First-principles data

* Ga3AlN2P2(010) [Cm], 5.3 Å film: HSE06@PBE computed smallest direct gap 1.915 eV
* Al2NP [P3m1], (11-20) surface, 3.5 Å film: HSE06+D3(BJ) computed smallest direct gap 3.691 eV
* TiS3 [P21/m], nanosheet, 2 layers: HSE06 computed smallest direct gap 1.121 eV [expt.: bulk TiS3 (P21/m): band gap 0.9 eV (77 K, photocurrent spectroscopy)]
* Hg3S2Te(11-20) [P3m1], 8.8 Å film: PBEsol computed smallest direct gap 0.772 eV
* ScAl2N3 [P-3m1]: PBEsol computed smallest direct gap 2.477 eV
* monoclinic GaAlO3 [C2/m], (100) surface, 11.7 Å film: PBEsol computed smallest direct gap 3.111 eV [expt.: GaAlO3 (alloy, R-3c): band gap 6.45 eV (film, XPS energy-loss onset)]
* zincblende ZnSe(110) [F-43m], 8.0 Å film: HSE06@PBE computed smallest direct gap 2.912 eV [expt.: bulk ZnSe (zincblende, F-43m): band gap 2.67 eV]
* CdHgSe2 [P3m1]: HSE06 computed smallest direct gap 0.509 eV
* SnPbS2(110) [P4/mmm], 5.9 Å film: HSE06 computed smallest direct gap 2.008 eV
* c-BN(110), 6.4 Å film: PBE0@PBE computed smallest direct gap 4.792 eV [expt.: BN (hexagonal (layered), P63/mmc): smallest direct gap 6.42 eV (film, 300 K, photocurrent excitation spectroscopy)]
* SrCaCu2Sb2(11-20) [P-3m1], 4.5 Å film: PBEsol computed smallest direct gap 1.075 eV
* BiSi2NbO8(100) [I-4m2], 10.2 Å film: r²SCAN computed smallest direct gap 2.010 eV
* rutile HfO2(001) [P42/mnm], 4.8 Å film: vdW-DF-C09 computed smallest direct gap 2.703 eV [expt.: bulk HfO2 (phase not stated): smallest direct gap 5.9 eV]
* Janus SnSSe [P3m1]: r²SCAN+rVV10 computed smallest direct gap 1.621 eV
* Li4AuCuSb2 [R3m], (11-20) surface, 4.5 Å film: PBEsol (remark: doubtful: the gap is so narrow that the bands may be crossed or inverted) computed smallest direct gap 0.240 eV
* AsSbSe2Te [R3m], nanosheet, 3 layers: PBE+D3(BJ) computed smallest direct gap 0.316 eV
* 4H-SnS2, nanosheet, 1 layer: PBE+D3 computed smallest direct gap 1.803 eV [expt.: bulk SnS2 (CdI2 type, P-3m1): smallest direct gap 2.88 eV (single crystal, forbidden direct transitions, optical absorption)]
* Cd3SeTe2 [I-4m2]: HSE06 computed smallest direct gap 1.473 eV
* MgZnSSe(11-20) [P3m1], 6.1 Å film: PBE computed smallest direct gap 2.670 eV
* SiHfO4(100) [P4/nbm], 7.5 Å film: HSE06@PBE computed smallest direct gap 6.013 eV
* SnGe3(11-20) [R3m], 8.3 Å film, hydrogen-capped: LDA computed smallest direct gap 0.952 eV
* Bi2Sb2S3Te2Se [Cm], nanosheet, 1 layer: PBE+D3(BJ) computed smallest direct gap 0.820 eV
* InGaTe2 [P63mc], nanosheet, 1 layer: HSE06@PBE computed smallest direct gap 2.053 eV
* CsAlBr4 [Pnma]: HSE06@PBE computed smallest direct gap 5.414 eV
* Pb3Se2Te [Immm]: r²SCAN computed smallest direct gap 0.719 eV
* hexagonal InGaO3 [P63/mmc], (10-10) surface, 11.5 Å film: PBEsol computed smallest direct gap 1.171 eV [expt.: bulk InGaO3 (β-Ga2O3 type, C2/m): band gap 3.3 eV (approximate)]
* LiNbO3-type MgSiO3(11-20), 9.8 Å film: HSE06 computed smallest direct gap 5.051 eV [expt.: bulk MgSiO3 (enstatite, Pbca): band gap 8.8 eV (300 K, normal-incidence specular reflectance)]
* GeC5(11-20) [P3m1], 5.5 Å film: HSE03 (remark: doubtful: the gap is so narrow that the bands may be crossed or inverted) computed smallest direct gap 0.268 eV
* CdZnTe2(110) [I-42d], 11.1 Å film: PBEsol computed smallest direct gap 1.499 eV
* galena (PbS) [Fm-3m], (001) surface, 11.9 Å film: revTPSS computed smallest direct gap 1.497 eV [expt.: bulk PbS (rocksalt, Fm-3m): smallest direct gap 0.41 eV (300 K)]
* BaCeO2F2 [R3m], (11-20) surface, 4.1 Å film: PBE+U computed smallest direct gap 2.552 eV
* Pb4SSe3(110) [P4/mmm], 12.1 Å film: HSE06 (remark: doubtful: the k-points may have missed a band edge, or a crossing of bands) computed smallest direct gap 1.605 eV